DFT results

With r2SCAN, we obtain for GeBi$_{2}$Te$_{4}$ (R$\bar{3}$m, no. 166) a theoretical largest energy gap near the Fermi level of 0.824 eV and a theoretical highest occupied to lowest unoccupied eigenvalue gap of 0.824 eV. In the lab, it shows a band gap of 0.19 eV (trigonal). Calculations on a neutral Mg vacancy in BaMgSiS4 (P21/m) (28-atom cell) with PBEsol yield a theoretical largest energy gap near the Fermi level of 2.083 eV and a theoretical highest occupied to lowest unoccupied eigenvalue gap of 2.083 eV. With PBEsol, we obtain for ZnCd$_{5}$SeTe$_{5}$ (Cm, no. 8) a theoretical largest energy gap near the Fermi level of 0.408 eV and a theoretical highest occupied to lowest unoccupied eigenvalue gap of 0.408 eV. With HSE06, we obtain for the $\mathrm{V_{Pb}}^{×}$ defect in Cd$_{2}$PbTe$_{3}$ (Pmn2$_{1}$, no. 31) (24-atom host supercell) a theoretical largest energy gap near the Fermi level of 0.450 eV and a theoretical highest occupied to lowest unoccupied eigenvalue gap of 0.000 eV. With HSE06, we obtain for the $\mathrm{Y_{La}}$ defect in orthorhombic perovskite GaLaO$_{3}$ (dopant: Y, 12.5%) a theoretical largest energy gap near the Fermi level of 5.460 eV and a theoretical highest occupied to lowest unoccupied eigenvalue gap of 5.460 eV. Experimentally, undoped GaLaO3 (Pnma) has a band gap of 4.4 eV. With M06-2X, we obtain for Rb$_{2}$CN$_{2}$ (C2/m, no. 12) a theoretical largest energy gap near the Fermi level of 6.072 eV and a theoretical highest occupied to lowest unoccupied eigenvalue gap of 6.072 eV. With LDA, we obtain for Nb substituting for Bi in rhombohedral BiAlO3 (R3c) (1 in 8) a theoretical largest energy gap near the Fermi level of 2.630 eV and a theoretical highest occupied to lowest unoccupied eigenvalue gap of 0.000 eV. Calculations on Pb substituting for Ga in Ag2Ga2S3Te (C2) (1 in 8) with HSEsol yield a theoretical largest energy gap near the Fermi level of 0.770 eV, a theoretical highest occupied to lowest unoccupied eigenvalue gap of 0.367 eV, a total magnetization of the cell of 1 Bohr magnetons and a largest single-site spin moment (m$_{max}$) of 0.156 Bohr magnetons. Calculations on the $\mathrm{B_{Si}}$ defect in ZnMgSiO$_{4}$ (C2/m, no. 12) (1 of 4 replaced) with PBEsol yield a theoretical largest energy gap near the Fermi level of 3.209 eV and a theoretical highest occupied to lowest unoccupied eigenvalue gap of 0.072 eV. Calculations on the $\mathrm{Cd_{Na}}$ defect (site 2 of 2) in BiTaNa$_{2}$O$_{6}$ (R3, no. 146) (1 of 8 replaced) with HSE06 (remark: doubtful) yield a theoretical largest energy gap near the Fermi level of 2.138 eV. Calculations on the $\mathrm{Si_{Sn}}$ defect in stannite SnHgCu$_{2}$Se$_{4}$ (1 of 5 replaced) with HSE06 yield a theoretical largest energy gap near the Fermi level of 0.414 eV and a theoretical highest occupied to lowest unoccupied eigenvalue gap of 0.414 eV. Measurements on undoped SnHgCu2Se4 (stannite, I-42m) find a band gap of 0.17 eV (300 K, direct). With TM, we obtain for Pb substituting for W (4-fold site) in La2W3O12 (C2/c) (1 in 6) (remark: doubtful) a theoretical largest energy gap near the Fermi level of 1.284 eV. Calculations on the $\mathrm{Te_{S}}$ defect (site 2 of 2) in Cd$_{5}$OS$_{4}$ (I$\bar{4}$m2, no. 119) (1 of 12 replaced) with PBEsol (remark: doubtful: it relaxed to a cell whose proportions differ from the given one's by over 8%) yield a theoretical largest energy gap near the Fermi level of 0.512 eV and a theoretical highest occupied to lowest unoccupied eigenvalue gap of 0.512 eV. Calculations on the $\mathrm{Li_{P}}^{×}$ defect (5-fold site) in AuLiP$_{2}$ (Cc, no. 9) (32-atom host supercell) with M06-2X (remark: doubtful) yield a theoretical largest energy gap near the Fermi level of 2.657 eV and a theoretical highest occupied to lowest unoccupied eigenvalue gap of 2.657 eV. Calculations on the $\mathrm{Zn_{Ga}}$ defect in ordered GaP$_{0.75}$As$_{0.25}$ (I$\bar{4}$2m, no. 121) (dopant: Zn, 6.25%) with WC yield a theoretical largest energy gap near the Fermi level of 1.267 eV and a theoretical highest occupied to lowest unoccupied eigenvalue gap of 0.000 eV. As measured, GaP0.75As0.25 (alloy, F-43m) has a band gap of 2.12 eV (300 K, indirect, single-crystal epitaxial film, optical measurement). Calculations on the $\mathrm{As_{Se}}$ defect (next to 3 Cd and 1 Mg) in ZnCd$_{6}$MgSe$_{8}$ (I$\bar{4}$m2, no. 119) (1 of 16 replaced) with HSE06 (remark: doubtful) yield a theoretical largest energy gap near the Fermi level of 0.714 eV, a total magnetization of the cell of 1 Bohr magnetons and a largest single-site spin moment (m$_{max}$) of 0.283 Bohr magnetons. Calculations on a neutral S-on-Se antisite in a sheet of Ga4TeSeS2 (32-atom cell) with HSE06 yield a theoretical largest energy gap near the Fermi level of 2.430 eV and a theoretical highest occupied to lowest unoccupied eigenvalue gap of 2.430 eV. With BLYP, we obtain for the $\mathrm{P_{Mg}}$ defect (site 2 of 2) in β-MoMgO$_{4}$ (1 of 4 replaced) a theoretical largest energy gap near the Fermi level of 1.837 eV and a theoretical highest occupied to lowest unoccupied eigenvalue gap of 0.073 eV. Experiment gives MoMgO4 (C2/m) an optical gap of 4.97 eV (the energy at which the edge's Urbach tails converge, from 100 to 500 K, by optical absorption, on a single crystal). Calculations on HfGeN2O (Cm) with DD-r²SCANH yield a theoretical largest energy gap near the Fermi level of 4.584 eV and a theoretical highest occupied to lowest unoccupied eigenvalue gap of 4.584 eV. With r2SCAN, we obtain for Al substituting for Ag in α-AgGaO2 (R-3m) (1 in 7) a theoretical largest energy gap near the Fermi level of 0.587 eV and a theoretical highest occupied to lowest unoccupied eigenvalue gap of 0.587 eV. In experiments on undoped AgGaO2 (α, delafossite, R-3m), the band gap is 2.38 eV. With HSE06, we obtain for HZn$_{2}$BO$_{4}$ (P2$_{1}$, no. 4) a theoretical largest energy gap near the Fermi level of 4.981 eV and a theoretical highest occupied to lowest unoccupied eigenvalue gap of 4.981 eV. In experiments on HZn2BO4 (P21), the band gap is 5.33 eV (powder, 295 K, diffuse reflectance). Calculations on vanadium on the Se site (site 1 of 2) in 3R-InSe (1 of 14 replaced) with HSE06+D3(BJ) yield a theoretical largest energy gap near the Fermi level of 0.750 eV, a theoretical highest occupied to lowest unoccupied eigenvalue gap of 0.750 eV, a total magnetization of the cell of 5 Bohr magnetons and a largest single-site spin moment (m$_{max}$) of 3.243 Bohr magnetons. In the lab, undoped InSe (γ, R3m) shows a band gap of 1.25 eV (single crystal, 298 K, PL peak energy, exfoliated multilayer flake about 20 nm thick, photoluminescence). Calculations on Ag3BrI2 (Cm) with DD-r²SCANH yield a theoretical largest energy gap near the Fermi level of 3.200 eV and a theoretical highest occupied to lowest unoccupied eigenvalue gap of 3.200 eV. With HSE06, we obtain for the $\mathrm{Cu_{Zr}}$ defect in ZrSe$_{3}$ (P2$_{1}$/m, no. 11) (1 of 8 replaced) a theoretical largest energy gap near the Fermi level of 0.693 eV and a theoretical highest occupied to lowest unoccupied eigenvalue gap of 0.000 eV. As measured, undoped ZrSe3 (ZrSe3 type, P21/m) has an optical gap of 1.25 eV. Calculations on HfTeHI (R3m) with HSE06+D3(BJ) yield a theoretical largest energy gap near the Fermi level of 2.015 eV and a theoretical highest occupied to lowest unoccupied eigenvalue gap of 2.015 eV. With rev-vdW-DF2, we obtain for AlGa$_{6}$N$_{7}$ (R3m, no. 160) a theoretical largest energy gap near the Fermi level of 1.963 eV and a theoretical highest occupied to lowest unoccupied eigenvalue gap of 1.963 eV. With rVV10, we obtain for Ca$_{2}$GeS$_{4}$ (P2$_{1}$, no. 4) a theoretical largest energy gap near the Fermi level of 2.395 eV and a theoretical highest occupied to lowest unoccupied eigenvalue gap of 2.395 eV. Calculations on the $\mathrm{Cd_{Ga}}$ defect (site 2 of 2) in AlGa$_{2}$B$_{2}$P$_{5}$ (Cm, no. 8) (1 of 10 replaced) with r2SCAN yield a theoretical largest energy gap near the Fermi level of 0.869 eV and a theoretical highest occupied to lowest unoccupied eigenvalue gap of 0.000 eV. With HSE06, we obtain for the $\mathrm{V_{P}}^{×}$ defect in PtCs$_{2}$P$_{2}$ (Cmcm, no. 63) (30-atom host supercell) (remark: doubtful: a missing or small moment may come from starting with too little spin, or none) a theoretical largest energy gap near the Fermi level of 0.753 eV and a theoretical highest occupied to lowest unoccupied eigenvalue gap of 0.000 eV. Calculations on ordered Mg$_{0.25}$Zn$_{0.75}$O (Cc, no. 9) with LC-ωPBE yield a theoretical largest energy gap near the Fermi level of 8.423 eV and a theoretical highest occupied to lowest unoccupied eigenvalue gap of 8.423 eV. Experiment gives Mg0.25Zn0.75O (alloy, P63mc) a band gap of 3.83 eV (film, optical absorption). With PBEsol+D3(BJ), we obtain for the $\mathrm{Cu_{Ca}}$ defect in fluorite CaF$_{2}$ (1 of 16 replaced) a theoretical largest energy gap near the Fermi level of 5.516 eV and a theoretical highest occupied to lowest unoccupied eigenvalue gap of 0.000 eV. Experiment gives undoped CaF2 (fluorite, Fm-3m) a band gap of 12.0 eV. With HSE06, we obtain for CdAg$_{2}$SiSe$_{4}$ (I$\bar{4}$2m, no. 121) a theoretical largest energy gap near the Fermi level of 1.384 eV and a theoretical highest occupied to lowest unoccupied eigenvalue gap of 1.384 eV.